Computed values

MACE-MPA-0 (machine-learned potential) gives CdNaPO₄ (I-4) a volume per atom of 16.1 Å3/atom. When CdNaPO4 (Pna21) is measured, the volume is 12.71 Å³/atom (diffraction).

r2SCAN-L predicts that RuSi (Pnma) has a volume per atom of 13.6 Å3/atom.

HSE06 hybrid DFT gives L12 SnPd₃ a volume per atom of 16.0 Å3/atom. In the lab, SnPd3 (Pm-3m) shows a volume of 15.71 Å³/atom (diffraction).

PET-OMat-S (machine-learned potential) gives AgNi₂V (P4/mmm) a volume per atom of 13.1 Å3/atom.